First-principles data

Q: What does LDA give for CdHg$_{6}$Se$_{2}$Te$_{5}$ [#160]?
A: The E$_{form}$ is -0.2 eV atom⁻¹.

Q: What does r2SCAN give for NiTi [#123]?
A: The mean atomic volume is 13 Å^3/atom.
Experimentally, NiTi (P21/m) has a volume of 13.64 Å³/atom (diffraction).

Task: estimate the LDA result for Pd2GeSi [Pmn21] (+0.75% biaxial strain in the (001) plane).
Answer: mean atomic volume 15 Å^3/atom

Task: estimate the PBEsol result for Ba3Hf3Al2As2 [P-4m2] (remark: doubtful: it includes the strain energy of another functional's geometry).
Answer: E$_{form}$ 0.1 eV atom⁻¹

Q: What does r2SCAN give for In$_{2}$AlAs$_{2}$Sb [#44] (-1.2% [001] uniaxial strain)?
A: The theoretical lowest direct band-gap energy E$_{dir}$ is 0.453 eV.

Task: estimate the r2SCAN result for ZnCdSSe [#6].
Answer: reciprocal of the direction-averaged inverse hole effective mass 0.322 m0

Q: What does PBE give for TaSi$_{3}$C$_{2}$Ge$_{2}$ [#156]?
A: The DOS near E$_{F}$ (about ±0.2 eV) is 0.409 states/eV per atom.

Q: What does GLLB-SC give for YAlO$_{3}$ [#74] (uniaxial strain ∥ [100]: -2.25%, transverse dimensions constant) (remark: doubtful)?
A: The reciprocal of the direction-averaged inverse hole effective mass is 1.061 m0.